rhombohedral RaSnF6 (No. 148)
functional: DFT (PBEsol)
lowest optical phonon at the zone centre (negative if imaginary): 70.31 cm⁻¹

RbK2SbBr6 (R3), S substituting for Br (site 2 of 2), 1 in 18
functional: r2SCAN+D3(BJ)-ATM
net spin moment of the cell: 1 μB
largest spin moment on one atom: 0.173 μB

cubic dimagnesium germanide
functional: MS1
calculated widest gap near the Fermi level: 0.308 eV
calculated gap between filled and empty levels: 0.308 eV
measured: band gap 0.57 eV (CaF2 type, indirect, optical)

LaPbSbO6 (P312), (11-20) surface, 5.5 Å film
functional: DFT (PBEsol)
surface energy: 0.99 J/m²

(110) Ru<sub>2</sub>NiAl<sub>2</sub> surface (No. 107), 6.2 Å thick film
functional: HSE12
density of states within about 0.2 eV of the Fermi level: 0.322 states/eV per atom

B1 columbium carbide
functional: r2SCAN meta-GGA
lattice constant a: 4.482 Å
density: 7.742 g/cm³
mean distance to the nearest neighbour: 2.241 Å
mean distance from Nb to its 6 nearest neighbours: 2.241 Å
measured: a = 4.469 Å (B1 (NaCl), MC_x), density 7.83 g/cm³

CsCaSbCl<sub>6</sub> (No. 149)
functional: DFT (PBEsol)
formation energy: -1.72 eV per atom

silver gallium ditelluride (AgGaTe<sub>2</sub>) (No. 160)
functional: rMS-RPBEl
remark: doubtful: it includes the strain energy of another functional's geometry
formation energy: -0.19 eV per atom
measured: AgGaTe2 (I-42d): formation enthalpy -140.2 kJ/mol

Rh7Ga (Fm-3m), Zn substituting for Ga, 1 in 4
functional: DFT (PBEsol)
density of states within about 0.4 eV of the Fermi level: 1.036 states/eV per atom

Mg<sub>4</sub>Se<sub>3</sub>O (No. 221)
functional: DFT (PBEsol)
median energy of the optical transitions: 5.922 eV

(11-20) BaLaPd<sub>2</sub>Sb<sub>2</sub> surface (No. 164), 9.1 Å thick film
functional: HSE06 hybrid DFT
remark: doubtful
density of states within about 0.2 eV of the Fermi level: 0.446 states/eV per atom

digallium trisulfide (Ga<sub>2</sub>S<sub>3</sub>) (No. 8), (010) face, 7.3 Å thick film
functional: HSEsol
remark: doubtful: the cells may differ in a second way, such as a distortion that only some of them made, so their differences needn't come from the stated change
electron affinity: 3.59 eV

BaMgAu2, (11-20) film, about 14 Å thick (on the ordered crystal's own axes), with Ag for the outermost Au
functional: HSE06 hybrid DFT
work function: 3.14 eV

zinc telluride (ZnTe) (No. 129)
functional: optB88-vdW
volume: 29.2 Å³ per atom
measured: ZnTe (F-43m): volume 28.08 Å³/atom (diffraction)

Rb2LiAlH6 (Fm-3m)
functional: r2SCAN meta-GGA
volume: 13.1 Å³ per atom

(11-20) ordered Cd<sub>0.8</sub>Hg<sub>0.2</sub>S<sub>0.2</sub>Te<sub>0.8</sub> surface (No. 160), 9.0 Å thick film
functional: HSE06 hybrid DFT
mean distance to the nearest neighbour: 2.699 Å
distance between the film's outermost nuclei: 7.547 Å
shortest distance between two atoms: 2.478 Å

purple plague (AuAl2) (Fm-3m), Ru substituting for Au, 1 in 8
functional: r2SCAN meta-GGA
substitution energy: 0.32 eV

ScMn<sub>4</sub>P<sub>2</sub> (No. 136)
functional: SevenNet-l3i5 (machine-learned potential)
remark: without LO-TO splitting
highest zone-center phonon frequency: 430 cm⁻¹

Hg5SeTe4 (I-4)
functional: PET-MAD-S 1.6 (machine-learned potential)
volume: 34.3 Å³ per atom

CuInSbS4 (Imma)
functional: r2SCAN+D3(BJ)
volume: 20.9 Å³ per atom

(11-20) Rh<sub>2</sub>Sn<sub>3</sub> surface (No. 194), 8.3 Å thick film
functional: DFT (PBEsol)
density of states within about 0.2 eV of the Fermi level: 0.597 states/eV per atom

ZrRu (No. 63)
functional: DFT (PBEsol)
formation energy: -0.50 eV per atom
measured: ZrRu (Pm-3m): formation enthalpy -150 kJ/mol, or -0.79 eV/atom (calorimetry)

(10-10) ZrRhGa surface (No. 189), 18.7 Å thick film
functional: HSE12s
work function: 4.02 eV

Pd3In (Pm-3m)
functional: vdW-DF-C09
calculated band gap: 0.00 eV